First-principles data

compound & symmetry & measured & method & remark & net magnetic moment μ [μB per atom] \\
\hline
monoclinic Ag6Mg2Ni3O8 & P2/m, #10 & - & r2SCAN & the magnetic order is undecided & 0.0 \\
alpha-CdCrO4 & - & - & PBE & - & 0.0 \\
orthorhombic CuVBr4 & Cmcm, #63 & - & r2SCAN+rVV10 & the magnetic order is undecided & 0.3 \\
tetragonal Pt5TlSi & P4/mmm, #123 & - & r2SCAN & - & 0.0 \\
LaOs2P2 & P4/nmm & - & r2SCAN & - & 0.0 \\
tetragonal La2FeReN5 & P4/mmm, #123 & - & r2SCAN & - & 0.2 \\
2H-CuFeO2 & P63/mmc & CuFeO2 (delafossite, rhombohedral, R-3m): saturation moment per atom 1.25 μB (powder, in a saturating field, 8 K, pulsed-field magnetization) & r2SCAN+U & - & 0.0 \\
Fe2B2O5 & P-1 & - & r2SCAN & - & 0.0 \\
thortveitite-type Mn2P2O7 & C2/m & - & r2SCAN+U & - & 0.0 \\
4H-SnSe2 & P63mc & - & optB86b-vdW & - & 0.0 \\
rhombohedral In2Te3 & R3m, #160 & - & r2SCAN+rVV10 & - & 0.0 \\
MnTeO3 & R-3 & - & r2SCAN+U & - & 0.0 \\
BiIrS3 & R-3 & - & rev-vdW-DF2 & - & 0.0 \\
trigonal RbGdMnF6 & P-3, #147 & - & PBE & - & 0.0 \\
CsAgSiAs2 & Cmme & - & r2SCAN & - & 0.0 \\
monoclinic CuScW2O8 & C2/m, #12 & - & r2SCAN & - & 0.0 \\